Simulation summary

We ran PBEsol on monoclinic Co2NiPtSi4 (space group Pm) (-1.2% uniaxial strain along [010]) and found that its volume is 12.4 Å3/atom.
We ran PBE on cubic FeO6Sr2Zr (space group Fm-3m) (+1.6% uniaxial strain along [110], other dimensions held) and found that its density of states N(E) averaged over approximately EF ± 0.2 eV is 0.372 states/eV per atom, its spin polarization near the Fermi level is -99.91 %, its maximum site-projected spin moment is 1.611 μB, its elastic strain energy is 2.686 meV per atom and its longitudinal stress in uniaxial tension (+) or compression (−) is 4.275 GPa.
We ran PBEsol on rhombohedral Al3BiO6 (space group R3) and found that its average electron effective mass is 0.61 m_0.
When triclinic LiNa2Ni3O6 (space group P-1) is calculated with HSE06, the maximum site-projected spin moment is 0.883 μB.
In experiments on BaS (Fm-3m), the highest zone-centre phonon is 150 cm⁻¹ (infrared reflection TO mode). When hexagonal BaS (space group P6_3/mmc) (started as wurtzite) is calculated with PBEsol (remark: without LO-TO splitting), the highest Γ-point phonon frequency is 185 1/cm.
When trigonal N3Nb2Ti (space group P-3m1) is calculated with SCAN, the density of states N(E) averaged over approximately EF ± 0.4 eV is 0.443 states/eV per atom.
We ran PBE on orthorhombic ordered Hf0.75Zr0.25N (space group Cmmm) (+0.5% uniaxial strain along [001]) and found that its density of states N(E) averaged over approximately EF ± 0.2 eV is 0.325 states/eV per atom, its elastic strain energy is 0.339 meV per atom and its longitudinal stress in uniaxial tension (+) or compression (−) is 1.743 GPa.
When trigonal Br2CaH12O6 (space group P321) is calculated with vdW-DF-cx, the directionally averaged hole effective mass (harmonic mean) is 1.287 m_0.
When rhombohedral AlBiO3 (space group R-3) (+1.2% biaxial strain in the (0001) plane) is calculated with r2SCAN+D4, the elastic strain energy is 3.118 meV per atom and the mean in-plane stress (negative in compression) is 2.923 GPa.
When tetragonal HfS8TiZr2 (space group P-4m2) is calculated with PBEsol+U, the volume is 19.4 Å3/atom.
When rhombohedral AlO4ScZn (space group R3m) (-3% biaxial strain in the (0001) plane, other dimensions held) is calculated with PBEsol, the ⟨dNN⟩ is 1.890 Å, the distance from oxygen to the closest atom in its first coordination shell is 1.802 Å and the largest O–ligand distance in the first coordination shell is 2.086 Å.
When hexagonal ordered W0.5Mo0.5S2 (space group P-6m2) (+1% biaxial strain in the (0001) plane) is calculated with GFN1-xTB (tight binding) (remark: doubtful: it relaxed to a cell whose proportions differ from the given one's by over 8%), the lowest Γ-point phonon frequency excluding acoustic modes (imaginary reported as negative) is 22.79 1/cm.
Experiment gives AsGa (F-43m) at ambient pressure a band gap of 1.43 eV (bulk). When 2H-AsGa (at 2 GPa) is calculated with PBE0, the calculated bandgap energy is 1.68 eV.
We ran LDA on hexagonal NW (space group P-6m2) (+1.6% uniaxial strain along [1-100], other dimensions held) and found that its calculated bandgap energy is 0.00 eV.
In experiments on ClLi (Fm-3m) at ambient pressure, the volume is 17.00 Å³/atom (diffraction). We ran LDA on wurtzite ClLi (at 3 GPa) and found that its volume is 17.6 Å3/atom.
We ran GW (G0W0 from PBE) on Ba4TeSe3 (space group Pm-3m) and found that its calculated minimum direct energy gap is 2.923 eV.